First-principles data

1. zinc-blende indium antimonide, after r2SCAN+rVV10 structural relaxation: HSE06 (remark: on the structure from r²SCAN+rVV10, of the electrons alone, at long wavelengths) index of refraction (n) 3.75, linear birefringence 0.000 [measured: refractive index = 4 (zincblende, infrared)]
2. kosmochlor (CrNaSi2O6): PBE0 formation energy from the elements -2.67 eV/atom
3. B2 CoAl (space group Pm-3m): r²SCAN0 formation energy from the elements -0.56 eV/atom [measured: formation enthalpy = -110.5 kJ/mol (cubic, 298 K)]
4. Ag5CsTe3 (space group P4_2/mnm): optB88-vdW V/N 27.8 Å^3/atom [measured: volume = 27.51 Å³/atom (diffraction)]
5. Sn3Lu5 (space group P6_3/mcm): r²SCAN+rVV10, corrected for spin-orbit coupling formation energy from the elements -0.78 eV/atom
6. hexagonal close-packed technetium: r²SCANh isotropic shear modulus 132 GPa, isotropic modulus of elasticity E 350 GPa, polycrystalline Poisson's ratio ν 0.326, C11 539 GPa, C12 267 GPa, C13 196 GPa [measured: shear modulus = 123 GPa (hcp, polycrystal, 298 K), Young's modulus = 318 GPa (hcp, polycrystal, 298 K), Poisson's ratio = 0.309 (hcp, polycrystal, 298 K)]
7. LuCd4O10B3 (space group Cm), structure from r2SCAN relaxation: HISS calculated bandgap energy 4.68 eV
8. Y3Fe5O12 (YIG) (space group Ia-3d): PBE static εr 28.1 [measured: static permittivity = 15.7 (garnet)]